We ran r2SCAN+rVV10 on Hg3Se2Cl2 (space group I213) and found that its bulk modulus B is 28 GPa.

We ran r2SCAN+rVV10 on HgUI₆ (space group P1̄) and found that its hull distance is 28 meV/atom, its cohesion energy is 2.69 eV/atom, its ρ is 5.93 g/cm^3 and its formation energy per atom including spin-orbit coupling is -0.747 eV/atom.

We ran DFT (r2SCAN) on FeNiIrZn (space group I4̄m2) and found that its formation energy is -0.22 eV/atom.

We ran DFT (r2SCAN) on La₅Sn₃P (space group P6₃/mcm) and found that its bandgap calculated with spin–orbit coupling (SOC) is 0.00 eV.

When MgAl2Te4 (space group I-4) is calculated with r2SCAN+rVV10, the average net Bader charge per Mg atom is 1.60 e, the average net Bader charge per Al atom is 1.99 e and the average net Bader charge per Te atom is -1.40 e.

We ran r2SCAN+rVV10 on 2H-NbS2 (space group P63/mmc) and found that its ratio of bulk modulus to shear modulus is 1.55, its longitudinal wave velocity is 4.62 km s⁻¹, its transverse sound velocity is 2.72 km s⁻¹, its mean sound velocity vm is 3.01 km s⁻¹, its Debye temperature is 333 K and its κ_min is 0.77 W m⁻¹ K⁻¹. Measurements on it find a Debye temperature of 304 K (powder, calorimetric, relaxation calorimetry).

When Ti₅Ge₂Sb (space group I4/mcm) is calculated with DFT (r2SCAN), the average net Bader charge per Ti atom is 1.03 e, the average net Bader charge per Ge atom is -1.64 e and the average net Bader charge per Sb atom is -1.85 e.

When Zr4PdC2 (space group Cmcm) is calculated with DFT (r2SCAN), the bulk modulus B is 169 GPa.

When BiNb₃O₉ (space group P2₁/m) is calculated with GW (G0W0 from r2SCAN), the calculated smallest direct band-gap energy Eg,dir is 3.57 eV, the VBM quasiparticle weight Z is 0.75, the quasiparticle weight at the conduction band minimum is 0.78, the bandgap calculated with spin–orbit coupling (SOC) is 3.52 eV and the calculated smallest same-k valence-to-conduction gap with SOC is 3.52 eV.

When Li2GeVO5 (space group P4/nmm) is calculated with r2SCAN+U, the O 2p electron count per atom (filled states) is 5.0 and the VBM-referenced center of mass of the occupied O 2p partial DOS is -3.85 eV.

We ran DFT (r2SCAN) on Ge₂Ta₂O₈(SO₄) (space group Cc) and found that its energy separation between the two highest valence bands is 0.03 eV.

We ran r2SCAN shifted to the HSE06 gap on KEu(NH₂)₄ (space group C2/c) and found that its long-wavelength refractive index is 1.69, its clamped-ion dielectric permittivity ε(∞) is 2.86, its refractive index n (λ = 589 nm) is 1.80, its optical birefringence (λ → ∞) is 0.130, its birefringence value (Δn) at λ = 589 nm is 0.243 and its photon energy at which the direct absorption coefficient reaches 1 μm⁻¹ is 2.50 eV.

We ran DFT (r2SCAN) on Li₂RhOsO₆ (space group R3) and found that its Os magnetic moment is 0.33 μB.

We ran hybrid DFT (HSE06) on C10H14MnO9 (space group P-1) and found that its calculated bandgap is 4.61 eV.

When Rb₂ZnSi₃O₈ (space group P1) is calculated with DFT (r2SCAN), the minimum silicon–oxygen bond distance d_min is 1.58 Å, the minimum zinc–oxygen bond distance d_min is 1.93 Å and the minimum rubidium–oxygen bond distance d_min is 2.74 Å.

When RaSeF₆ (space group R3̄m) is calculated with r2SCAN shifted to the HSE06 gap, the photon energy at which the direct absorption coefficient reaches 1 μm⁻¹ is 5.63 eV, the calculated excess of the optical onset over the energy gap is 0.04 eV, the photon energy at which the direct absorption coefficient reaches 10 μm⁻¹ is 5.67 eV, the α_dir(589 nm) is 0.00 per μm and the photovoltaic efficiency limit of a 0.5 μm film from direct optical transitions is 0.0 %.